LiCd₂GaTe₄ (space group I4̄) / PBEsol / second-order elastic constant C13: 28.47 GPa / second-order elastic constant C33: 46.57 GPa / second-order elastic constant C44: 16.73 GPa / Poisson's ratio from the Hill-averaged bulk and shear moduli: 0.328 / v_L (polycrystal): 3.150 km/s / S-wave velocity of the polycrystalline material: 1.593 km/s
RbBeSb (space group P6₃/mmc) / PBEsol+D3 / second-order elastic constant C13: 7.02 GPa / second-order elastic constant C33: 50.71 GPa / second-order elastic constant C44: 14.63 GPa / Poisson's ratio from the Hill-averaged bulk and shear moduli: 0.207 / v_L (polycrystal): 3.892 km/s / S-wave velocity of the polycrystalline material: 2.365 km/s
ScZrP₂ (space group R3̄m) / PBEsol / second-order elastic constant C13: 90.26 GPa / second-order elastic constant C33: 189.7 GPa / second-order elastic constant C44: 103.9 GPa / Poisson's ratio from the Hill-averaged bulk and shear moduli: 0.247 / v_L (polycrystal): 7.016 km/s / S-wave velocity of the polycrystalline material: 4.068 km/s
TiNBr (space group R-3m), on the lattice of ZrNBr / rev-vdW-DF2 (remark: doubtful: the result may have an error that comes from the set-up or the analysis) / second-order elastic constant C13: -4.69 GPa
Co2Cu7 (space group P-31m) / PBEsol / second-order elastic constant C13: 106.2 GPa / second-order elastic constant C33: 316.7 GPa / second-order elastic constant C44: 57.38 GPa / maximum local spin moment: 1.517 μB / Poisson's ratio from the Hill-averaged bulk and shear moduli: 0.329 / v_L (polycrystal): 5.435 km/s
PtAs (space group P6₃/mmc) / PBEsol / second-order elastic constant C13: 121.6 GPa / second-order elastic constant C33: 323.9 GPa / second-order elastic constant C44: 13.20 GPa / Poisson's ratio from the Hill-averaged bulk and shear moduli: 0.422
PtPdGeSi (space group P4mm) / PBEsol / second-order elastic constant C13: 127.9 GPa / second-order elastic constant C33: 363.3 GPa / second-order elastic constant C44: 76.28 GPa / Poisson's ratio from the Hill-averaged bulk and shear moduli: 0.337 / v_L (polycrystal): 4.731 km/s / S-wave velocity of the polycrystalline material: 2.346 km/s
Sr₄CuAuAs₂ (space group P4/mmm) / r2SCAN / second-order elastic constant C13: 16.86 GPa / second-order elastic constant C33: 98.27 GPa / second-order elastic constant C44: 21.62 GPa / Poisson's ratio from the Hill-averaged bulk and shear moduli: 0.239 / v_L (polycrystal): 3.753 km/s / S-wave velocity of the polycrystalline material: 2.199 km/s
lithium oxide (space group P4₂/mnm) / LDA / second-order elastic constant C13: 41.10 GPa / second-order elastic constant C33: 197.7 GPa / second-order elastic constant C44: 59.99 GPa / Poisson's ratio from the Hill-averaged bulk and shear moduli: 0.310
Cs₂La₂TeSe₃ (space group P3m1) / PBEsol / second-order elastic constant C13: 20.60 GPa / second-order elastic constant C33: 54.64 GPa / second-order elastic constant C44: 18.43 GPa / Poisson's ratio from the Hill-averaged bulk and shear moduli: 0.271 / v_L (polycrystal): 3.268 km/s / S-wave velocity of the polycrystalline material: 1.831 km/s
ZrCoNi₆ (space group P4/mmm) / PBEsol / second-order elastic constant C13: 169.8 GPa / second-order elastic constant C33: 283.8 GPa / second-order elastic constant C44: 121.9 GPa / maximum local spin moment: 1.907 μB / Poisson's ratio from the Hill-averaged bulk and shear moduli: 0.318 / v_L (polycrystal): 5.932 km/s
Ni₅PdIn₂ (space group I4/mmm) / PBEsol / second-order elastic constant C13: 150.4 GPa / second-order elastic constant C33: 218.3 GPa / second-order elastic constant C44: 102.7 GPa / maximum local spin moment: 0.296 μB / Poisson's ratio from the Hill-averaged bulk and shear moduli: 0.326 / v_L (polycrystal): 5.190 km/s
Li3NbSeTe3 (space group R3m) / PBEsol / second-order elastic constant C13: 7.88 GPa / second-order elastic constant C33: 13.05 GPa / second-order elastic constant C44: 7.64 GPa / Poisson's ratio from the Hill-averaged bulk and shear moduli: 0.304 / v_L (polycrystal): 1.930 km/s / S-wave velocity of the polycrystalline material: 1.024 km/s
NbFeAs (space group P-62m) / r2SCAN (remark: not the ground state; doubtful: it relaxed to a cell whose proportions differ from the given one's by over 8%) / second-order elastic constant C13: 151.7 GPa / second-order elastic constant C33: 280.8 GPa / second-order elastic constant C44: 107.2 GPa / maximum local spin moment: 2.343 μB / Poisson's ratio from the Hill-averaged bulk and shear moduli: 0.314 / v_L (polycrystal): 5.841 km/s
TiAg (space group P4/mmm) / SG4 / second-order elastic constant C13: 102.5 GPa / second-order elastic constant C33: 191.6 GPa / second-order elastic constant C44: 77.53 GPa / Poisson's ratio from the Hill-averaged bulk and shear moduli: 0.356 / v_L (polycrystal): 4.751 km/s / S-wave velocity of the polycrystalline material: 2.245 km/s
MnIrCoAl (space group P4/nmm) / rVV10 / second-order elastic constant C13: 159.9 GPa / second-order elastic constant C33: 271.6 GPa / second-order elastic constant C44: 120.9 GPa / maximum local spin moment: 3.034 μB / magnetocrystalline anisotropy energy E_MCA (positive favors an easy axis): 0.187 meV per atom / magneto-crystalline anisotropy energy (MAE) per volume (positive values favour an easy axis): 2.287 MJ/m³
hexagonal vanadium diboride / LDA / second-order elastic constant C13: 144.8 GPa / second-order elastic constant C33: 537.6 GPa / second-order elastic constant C44: 256.1 GPa / Poisson's ratio from the Hill-averaged bulk and shear moduli: 0.169 / v_L (polycrystal): 11.20 km/s / S-wave velocity of the polycrystalline material: 7.064 km/s
KScTe₂ (space group R3̄m) / AM05 / second-order elastic constant C13: 18.16 GPa / second-order elastic constant C33: 53.20 GPa / second-order elastic constant C44: 19.38 GPa / Poisson's ratio from the Hill-averaged bulk and shear moduli: 0.246 / v_L (polycrystal): 3.549 km/s / S-wave velocity of the polycrystalline material: 2.060 km/s
K2TeO4 (space group I4/mmm) / PBEsol / second-order elastic constant C13: 26.81 GPa / second-order elastic constant C33: 102.4 GPa / second-order elastic constant C44: 19.42 GPa / Poisson's ratio from the Hill-averaged bulk and shear moduli: 0.256 / v_L (polycrystal): 5.452 km/s / S-wave velocity of the polycrystalline material: 3.123 km/s
MnCoGe (space group P6̄2m) / r2SCAN (remark: doubtful: it relaxed to a cell whose proportions differ from the given one's by over 8%) / second-order elastic constant C13: 120.3 GPa / second-order elastic constant C33: 151.7 GPa / second-order elastic constant C44: 80.12 GPa / maximum local spin moment: 3.647 μB / Poisson's ratio from the Hill-averaged bulk and shear moduli: 0.319 / v_L (polycrystal): 5.250 km/s; vs measured: MnCoGe (hexagonal Ni2In-type, P63/mmc): ordered moment 2.4 μB (for Mn, NMR)
Ir₂CoAl₄ (space group P4/mmm) / PBEsol / second-order elastic constant C13: 151.9 GPa / second-order elastic constant C33: 249.8 GPa / second-order elastic constant C44: 83.58 GPa / maximum local spin moment: 0.437 μB / Poisson's ratio from the Hill-averaged bulk and shear moduli: 0.335 / v_L (polycrystal): 5.398 km/s
D022 titanium trialuminide / HSE06 / second-order elastic constant C13: 46.88 GPa / second-order elastic constant C33: 235.0 GPa / second-order elastic constant C44: 101.0 GPa / Poisson's ratio from the Hill-averaged bulk and shear moduli: 0.173 / v_L (polycrystal): 8.424 km/s / S-wave velocity of the polycrystalline material: 5.296 km/s; vs measured: C13 45.5 GPa (tetragonal, single crystal), C33 217.5 GPa (tetragonal, single crystal), C44 92 GPa (tetragonal, single crystal), Poisson's ratio 0.196 (ultrasonic pulse echo)
MnCo₄Pd₄ (space group I4/mmm) / r2SCAN / second-order elastic constant C13: 151.3 GPa / second-order elastic constant C33: 220.9 GPa / second-order elastic constant C44: 90.93 GPa / maximum local spin moment: 4.065 μB / Poisson's ratio from the Hill-averaged bulk and shear moduli: 0.341 / v_L (polycrystal): 5.059 km/s
RbKPb₂Sb₂ (space group P3m1) / PBEsol / second-order elastic constant C13: 13.22 GPa / second-order elastic constant C33: 25.87 GPa / second-order elastic constant C44: 12.20 GPa / Poisson's ratio from the Hill-averaged bulk and shear moduli: 0.268 / v_L (polycrystal): 2.479 km/s / S-wave velocity of the polycrystalline material: 1.396 km/s